{"compound": "CdSiCTe", "space_group": "R3m, #160", "method": "PET-OMat-S (machine-learned potential)", "V/N [A^3/atom]": 23}
{"compound": "ThSi2-type BaGe2", "space_group": "I41/amd, #141", "method": "DFT-PBEsol", "V/N [A^3/atom]": 27, "measured": "volume = 27.76 Å³/atom (diffraction)"}
{"compound": "LaY3Se4", "space_group": "Pm-3m, #221", "method": "PET-OMat-S (machine-learned potential)", "V/N [A^3/atom]": 25}
{"compound": "α-TiO", "space_group": "C2/m, #12", "method": "MACE-MPA-0 (machine-learned potential)", "V/N [A^3/atom]": 11, "measured": "volume = 10.80 Å³/atom (diffraction)"}
{"compound": "InGaAl2N4", "space_group": "Pm, #6", "method": "DFT (LDA)", "V/N [A^3/atom]": 12}
{"compound": "ordered Sc0.6Ga0.4N", "space_group": "Immm, #71", "method": "DFT-PBE", "V/N [A^3/atom]": 11}
{"compound": "NaLiSi4N6", "space_group": "Cm, #8", "method": "PET-OMat-S (machine-learned potential)", "V/N [A^3/atom]": 10}
{"compound": "AlInGa4As6", "space_group": "C222, #21", "method": "DFT-PBE", "V/N [A^3/atom]": 25}
{"compound": "RhO2", "space_group": "P42/mnm", "method": "DFT-PBE", "V/N [A^3/atom]": 11}
{"compound": "Li4ScNbN4", "space_group": "P2/m", "method": "DFT-PBEsol", "V/N [A^3/atom]": 9}
{"compound": "Fe2Pt3Ni", "space_group": "P2/m, #10", "method": "DFT-PBE", "V/N [A^3/atom]": 14}
{"compound": "Ru3Ni2Si10", "space_group": "Immm, #71", "method": "DFT-PBE", "V/N [A^3/atom]": 14}
{"compound": "rock-salt TiN", "space_group": "Fm-3m, #225", "method": "PET-MAD-S 1.6 (machine-learned potential)", "V/N [A^3/atom]": 10, "measured": "volume = 9.51 Å³/atom (diffraction)"}
{"compound": "ordered In0.75Ga0.25P", "space_group": "Cm, #8", "method": "GFN1-xTB (tight binding)", "V/N [A^3/atom]": 25}
{"compound": "Mg5CdO6", "space_group": "C2/m, #12", "method": "DFT-PBE", "V/N [A^3/atom]": 10}
{"compound": "rhombohedral Bi", "space_group": "R-3m, #166", "method": "PET-MAD-S 1.6 (machine-learned potential)", "V/N [A^3/atom]": 37, "measured": "volume = 35.38 Å³/atom (diffraction)"}